When a neutral O interstitial in BaSrTi2O6 in Pm (30-atom cell) is calculated with GGA-PBEsol, the largest atomic shift in the host crystal is 0.955 Å.
We ran GGA-PBEsol on the (11-20) surface of 15R-ZnS in R3m (7.6 Å film) and found that its E_surf is 0.50 J/m^2.
We ran HSE06@PBE on rhombohedral LaAgF4 in R-3m and found that its calculated band gap is 4.42 eV.
We ran HSE on a (010)-oriented surface of orthorhombic In2AlP2Sb in Imm2 (film 10.7 angstroms in thickness) and found that its ionisation energy is 5.00 eV.
When the (110) surface of 3C-SiC in F-43m (14.0 Å film, hydrogen-capped) is calculated with GGA-PBE, the E_vac − E_CBM is 3.38 eV.
We ran LDA on a freestanding sheet of monoclinic CdSn5O6 in Pm (2L) and found that its calculated Eg (direct) is 0.882 eV.
We ran LDA on the (11-20) surface of GaAl3Sb4 in R3m (8.8 Å film) and found that its E_vac − E_CBM is 4.08 eV.
We ran LDA on Sb substituting for Sn in SnGe7 in P3m1 (1 in 4) (remark: doubtful: it includes the strain energy of another functional's geometry) and found that its ΔE_sub is 0.43 eV.
We ran r²SCAN on a (11-20)-oriented surface of rhombohedral TaSiC2 in R3m (film 9.6 angstroms in thickness) (remark: doubtful: it includes the strain energy of another functional's geometry) and found that its E_surf is 1.94 J/m^2.
We ran GGA-PBE on the (11-20) surface of ferroelectric LiNbO3 in R3c (10.3 Å film) and found that its ionisation energy is 6.93 eV.
We ran GGA-PBEsol on orthorhombic SnSi2 in Imm2 and found that its cell parameter a is 4.096 Å, its unit cell dimension b is 12.29 Å, its unit cell dimension c is 5.810 Å, its crystallographic density Dx is 3.971 g cm⁻³, its average nearest-neighbor distance ⟨dNN⟩ is 2.433 Å and its smallest separation between two non-hydrogen atoms is 2.349 Å.
We ran HSE on the neutral barium vacancy in melilite-type Ba2ZnGe2O7 (calculated in a cell of 24 atoms) and found that its calculated largest gap near EF is 3.983 eV, its calculated highest occupied to lowest unoccupied eigenvalue gap is 0.390 eV, its total spin magnetic moment of the cell is 2 Bohr magnetons and its largest single-site spin moment (m_max) is 0.276 Bohr magnetons.
When a chlorine atom occupying a nitrogen lattice site in hexagonal HfWN2 in P-6m2 (1 in every 18 substituted) is calculated with vdW-DF2 (remark: doubtful: it includes the strain energy of another functional's geometry), the ΔE_sub is 4.72 eV.
We ran HSE06@PBE on a freestanding sheet of monoclinic MoSeTe in Cm (2L) (remark: doubtful) and found that its ionisation energy is 5.04 eV.
We ran optB88-vdW on Pb substituting for Al (site 2 of 3) in Ga3Al3N5P in P3m1 (1 in 9) and found that its DOS within ~0.4 eV of EF is 0.095 states/eV per atom.
When a (001)-oriented surface of tetragonal indium metal in I4/mmm (film 15.7 angstroms in thickness) is calculated with WC (remark: doubtful: it includes the strain energy of another functional's geometry), the E_surf is 0.51 J/m^2. As measured, In (I4/mmm) has a mean surface energy of 0.63 J/m² (generally measured just below the melting point).
We ran GGA-PBE on the neutral phosphorus vacancy in monoclinic gallium(III) phosphide in C2/m (-1% biaxial (11-20) strain, 36-atom supercell, Ga-rich conditions) (remark: doubtful: it includes the strain energy of another functional's geometry) and found that its formation energy E_f is 1.44 eV.
When the (110) surface of Ca2Ti2MnO8 in C2/m (15.6 Å film) is calculated with GGA-PBEsol, the E_vac − E_CBM is 3.63 eV.
When an indium atom occupying a calcium lattice site in rhombohedral Li4CaCdGe2 in R-3m (1 in every 4 substituted) is calculated with GGA-PBEsol, the DOS within ~0.4 eV of EF is 0.247 states/eV per atom.
We ran r²SCAN on the (110) surface of Nb in Im-3m (14.0 Å film) and found that its work function φ is 4.59 eV. Measurements on it find a work function of 4.63 eV ((110) face).
When a lead atom occupying an indium lattice site in hexagonal ordered In0.5Al0.5O in P63/mmc (1 in every 8 substituted) is calculated with GGA-PBE (remark: doubtful: it includes the strain energy of another functional's geometry), the ΔE_sub is 1.06 eV.
When the (001) surface of rammelsbergite (NiAs2) in Pnnm (7.1 Å film) is calculated with GGA-PBEsol, the work function φ is 4.90 eV.
We ran r²SCAN+rVV10 on a hafnium atom occupying a titanium lattice site (site 3 of 3) in trigonal Ti3VAl2C2 in P3m1 (1 in every 12 substituted) and found that its DOS within ~0.4 eV of EF is 0.411 states/eV per atom.
When the (10-10) surface of RuCu in R-3m (3.8 Å film) is calculated with PET-OMAD-S (machine-learned potential), the E_surf is 2.40 J/m^2.